First-principles data

1. TiCoGe (P$\bar{6}$2m), (0001) in-plane biaxial strain of +3.6%, no out-of-plane cell relaxation: DFT (PBEsol) (remark: without LO-TO splitting) highest zone-center phonon frequency 284 cm⁻¹
2. magnesium metastannate (MgSnO$_3$) (P2$_1$/m), -2.4% strain along the [010] axis, no transverse cell relaxation: HSE06 hybrid DFT theoretical smallest direct gap 4.364 eV, energy relative to the unstrained cell 6.515 meV/atom, uniaxial stress, positive in tension -6.815 GPa
3. Mg3Zn2O5 (C2/m): r²SCAN+D3(BJ)-ATM theoretical band gap 3.38 eV
4. PtGaSi (F$\bar{4}$3m): DFT-LDA density of states within about 0.2 eV of the Fermi level 0.334 states/eV per atom, mean Fermi velocity 9.265 10⁵ m/s
5. tantalum disilicide (TaSi$_2$) (Cmcm): rev-vdW-DF2 volume 15.2 Å³ per atom [observed: TaSi2 (P6422): volume 14.47 Å³/atom (diffraction)]
6. ZnCd$_2$C$_3$N$_6$ (C2/m), under biaxial strain of +1% in the (010) plane: r2SCAN meta-GGA volume 12.4 Å³ per atom
7. CaYPtGa (Amm2): r²SCAN-L formation energy -0.86 eV per atom
8. 4H-silicon carbide, at p = 15 GPa: GFN1-xTB (tight binding) theoretical smallest direct gap 3.138 eV [observed: SiC (3C, F-43m) at ambient pressure: smallest direct gap 6.0 eV (298 K)]
9. HfRhNiCu (Pmmm), under biaxial strain of -1.6% in the (001) plane: HSE06 hybrid DFT (remark: without LO-TO splitting) highest zone-center phonon frequency 237 cm⁻¹
10. ordered ZnS$_{0.8}$Se$_{0.2}$ (I$\bar{4}$): HLE17 mean electron effective mass 0.22 electron masses
11. Pb$_6$MgSe$_7$ (I4/mmm): HSE06 hybrid DFT volume 28.5 Å³ per atom
12. Ir2B (P63/mmc): DFT-LDA density of states within about 0.2 eV of the Fermi level 0.636 states/eV per atom